DFT (LDA) predicts that matlockite-type bismuth oxychloride (-2% uniaxial strain along [001]) has a mean atomic volume of 17.5 Å³ per atom. As measured, unstrained BiOCl (P4/nmm) has a volume of 18.52 Å³/atom (diffraction). DFT-PBE predicts that Cs₂F₄I₂Pd (space group C2/m, monoclinic) (+2.4% biaxial strain in the (010) plane, other dimensions held) has a mean nearest-neighbour (NN) spacing of 2.405 Å, a shortest I nearest-neighbour distance of 2.869 Å and a first-shell I bond distance (max.) of 3.097 Å. DFT-PBEsol gives Cd₄Mg₂Se₃Te₃ (space group P3m1, trigonal) (on the lattice of Mg2Zn4Se3Te3) an electron effective mass of 0.11 mₑ. mBJ predicts that Sb3N5 (space group Cmcm) has an electron effective mass of 0.13 mₑ. PBE0 gives Cd₂SSe (space group P3m1, trigonal) (-1.2% biaxial strain in the (0001) plane) a computed band gap Eg of 2.08 eV. DFT (LDA) gives Fe₂Mn (space group P3̄m1, trigonal) (-4.5% biaxial strain in the (0001) plane, other dimensions held) a lowest Γ-point phonon frequency excluding acoustic modes (imaginary reported as negative) of 181.0 cm⁻¹. PET-OMat-S (machine-learned potential) predicts that Co₃NV (space group Pm3̄m, cubic) (+0.5% biaxial strain in the (001) plane) has a strain energy of 0.753 meV/atom and a mean in-plane stress σ∥ (positive = tensile) of 2.220 GPa. SevenNet-0 (machine-learned potential) gives AlCu₂O₄Sc (space group P3̄m1, trigonal) a second-order elastic constant C44 of 25.12 GPa, a Poisson's ratio (Voigt–Reuss–Hill average) of 0.340, a polycrystalline longitudinal elastic wave velocity vl of 6.620 km/s, a transverse acoustic velocity vT in polycrystalline form of 3.257 km/s and a Debye temperature from elastic constants of 481.1 K. WC predicts that B1 lanthanum monosulfide has a near-Fermi-level density of states (DOS, window half-width ≈ 0.2 eV) of 0.554 states/eV per atom, an average Fermi velocity of 7.204 10⁵ m/s, a Voigt–Reuss–Hill shear modulus of 44.53 GPa, a Hill Young's modulus EH of 114.9 GPa, a second-order elastic constant C11 of 223.5 GPa and a second-order elastic constant C12 of 25.14 GPa. DFT-PBE gives B₄CoFe₂Ni (space group Pm, monoclinic) (+2% biaxial strain in the (001) plane) a near-Fermi-level density of states (DOS, window half-width ≈ 0.2 eV) of 0.515 states/eV per atom, an electron spin polarization in an energy window around EF of -62.68 %, a largest local magnetic moment (spin contribution) of 0.721 Bohr magnetons, a strain energy of 7.581 meV/atom and a mean in-plane stress σ∥ (positive = tensile) of 7.395 GPa. DFT (r2SCAN) predicts that Hg₄SSeTe₂ (space group Pmm2, orthorhombic) has a mean atomic volume of 31.6 Å³ per atom. DFT-PBEsol predicts that Ag₃Fe (space group Pmm2, orthorhombic) has a density of 10.12 g/cm3, a mean nearest-neighbour (NN) spacing of 2.733 Å, a cell parameter a of 2.733 Å, a lattice constant b of 4.627 Å, a lattice constant c of 4.922 Å and a ⟨d⟩ from the Fe site to its 12 NNs of 2.798 Å. DFT-PBE gives GeSi3 (space group R3m) a lowest Γ-point phonon frequency excluding acoustic modes (imaginary reported as negative) of 95.60 cm⁻¹. PET-OMat-S (machine-learned potential) predicts that In3GaAl2Sb6 (space group P3m1) has a Voigt–Reuss–Hill shear modulus of 21.20 GPa, a Hill Young's modulus EH of 54.33 GPa, a second-order elastic constant C11 of 74.14 GPa, a second-order elastic constant C12 of 28.27 GPa, a second-order elastic constant C13 of 22.12 GPa and a second-order elastic constant C33 of 79.61 GPa. DFT-PBEsol predicts that Cr3Si-type Mo₃Os (+1.2% biaxial strain in the (001) plane) has a near-Fermi-level density of states (DOS, window half-width ≈ 0.2 eV) of 1.035 states/eV per atom, a strain energy of 8.087 meV/atom and a mean in-plane stress σ∥ (positive = tensile) of 6.867 GPa. DFT (r2SCAN) gives CoIrNi₂Si₈ (space group R3̄m, rhombohedral) (+2% uniaxial strain along [0001], other dimensions held) (remark: doubtful: it includes the strain energy of another functional's geometry) a strain energy of 5.281 meV/atom. MACE-MPA-0 (machine-learned potential) predicts that gamma-CuTi has a mean atomic volume of 14.4 Å³ per atom. As measured, it has a volume of 14.22 Å³/atom (diffraction). MACE-MPA-0 (machine-learned potential) gives PbS₅Sn₄ (space group I4/mmm, tetragonal) (+1.6% biaxial strain in the (001) plane) a mean atomic volume of 26.2 Å³ per atom. DFT-PBEsol gives AlCe₂O₆Ti (space group P4/mmm, tetragonal) a magnetization M of 0.30 Bohr magnetons per atom. DFT-PBE gives NiPt₂RuSi₄ (space group Pm, monoclinic) (at 12 GPa) a near-Fermi-level density of states (DOS, window half-width ≈ 0.2 eV) of 0.321 states/eV per atom. DFT-PBE gives AsIn₂Sb (space group R3m, rhombohedral) (+1% uniaxial strain along [1-100]) a mean atomic volume of 33.5 Å³ per atom. DFT-PBEsol gives CdFMgN (space group P3m1, trigonal) (+1.5% biaxial strain in the (0001) plane) a mean atomic volume of 15.5 Å³ per atom. LAK predicts that C₃Ta₂Zr (space group P3̄m1, trigonal) (+3.6% biaxial strain in the (0001) plane) has a computed band gap Eg of 0.00 eV. PBE+D3(BJ) predicts that Cd₄O₈SiSn (space group F4̄3m, cubic) has a mean atomic volume of 13.0 Å³ per atom. DFT-PBEsol predicts that SiO₂ (silica) (space group C2, monoclinic) (remark: without LO-TO splitting) has an ω_max(Γ) of 1181 cm⁻¹. Measurements on SiO2 (P42/mnm) find a highest zone-centre phonon of 966.2 cm⁻¹ (Raman). hybrid DFT (HSE06) gives Ba₂LiO₄Sc (space group P4/mmm, tetragonal) (+0.5% biaxial strain in the (001) plane) a computed minimum direct band gap of 3.180 eV. r2SCAN+rVV10 gives BiGa₂LuO₆ (space group P3̄m1, trigonal) a hole eff. mass (directional harmonic avg.) of 1.540 mₑ. PBE+D3(BJ) gives MoReP2Cl2 (space group P-6m2) (remark: without LO-TO splitting) an ω_max(Γ) of 338 cm⁻¹. DFT-PBEsol predicts that Li8HfO6 (space group R-3) has a computed minimum direct band gap of 5.679 eV. SevenNet-0 (machine-learned potential) gives Na2VNbO6 (space group Fm-3m) (remark: without LO-TO splitting) an ω_max(Γ) of 859 cm⁻¹. DFT-PBE predicts that InAlNSb (space group R3m) (-2.25% uniaxial strain along [1-100]) has a mean atomic volume of 22.1 Å³ per atom. BLYP predicts that AgAl₂Cu (space group P6̄m2, hexagonal) (+1% biaxial strain in the (10-10) plane) has a near-Fermi-level density of states (DOS, window half-width ≈ 0.2 eV) of 0.251 states/eV per atom.